Within DFT-r2SCAN, ZnAg2Ni (P4/mmm) is found to have a density of states within about 0.2 eV of the Fermi energy of 0.283 states/eV per atom and an average v_F of 6.680 10⁵ m/s.
In4Se3S (P3m1) (P3m1 order with 0% unlike pairs) was studied in PBE+D3(BJ), where its theoretical density equals 5.356 g/cc, its average nearest-neighbor distance equals 2.624 angstrom, its lattice constant a equals 3.986 angstrom and its cell parameter along the c axis equals 32.81 angstrom.
In experiments on unstrained Fe0.4Ni0.6 (alloy, Fm-3m), the saturation moment per atom is 1.5 μB (magnetisation). Within WC, Ni3Fe2 (P-3m1) (-1.5% biaxial strain in the (0001) plane) is found to have a net spin moment of 1.4 Bohr magnetons per atom.
Within MACE-MPA-0 (machine-learned potential), YbYH2O4 (Pm) is found to have a softest optical mode frequency at q = 0 (negative if unstable) of -149.1 cm⁻¹.
In the lab, unstrained PdSe (P42/mbc) shows a volume of 19.50 Å³/atom (153 K, diffraction). Within DFT-PBEsol, PdSe (P4_2/m) (-1% uniaxial strain along [100]) is found to have a V/N of 19 Å³ per atom.
Within PBE+U, Cr2P2VO8 (P2_1/c) is found to have a V/N of 13 Å³ per atom.
Within LAK, zinc-blende AlAs (F-43m) (-3% biaxial strain in the (001) plane, other dimensions held) is found to have a strain energy of 23.99 meV atom⁻¹ and a mean biaxial stress (tension positive) of -5.746 GPa.
Within DFT-PBEsol, wurtzite AlP (P63mc) is found to have a shear modulus (VRH average) of 43.81 GPa, a VRH-averaged elastic modulus E of 112.5 GPa, a C11 of 151.4 GPa, a C12 of 61.20 GPa and a C13 of 46.15 GPa.
Hg3PO4Br (P213) (on the lattice of Hg3PO4Cl) was studied in DFT-PBEsol, where its average nearest-neighbor distance equals 1.926 angstrom and its average distance from the Br site to its 3 nearest neighbors equals 2.837 angstrom.
Within DFT (LDA), Cu3Ir (Cmmm) (at 12 GPa) is found to have a V/N of 12 Å³ per atom.
Within DFT (LDA), Na3AlP2 (C2/c) (-3% biaxial strain in the (001) plane) is found to have an effective mass of electrons of 0.49 m_0.
Within DFT-r2SCAN, γ-AlLiO2 is found to have a shear modulus (VRH average) of 54.68 GPa, a VRH-averaged elastic modulus E of 138.9 GPa, a C11 of 145.9 GPa, a C12 of 74.43 GPa and a C13 of 72.23 GPa.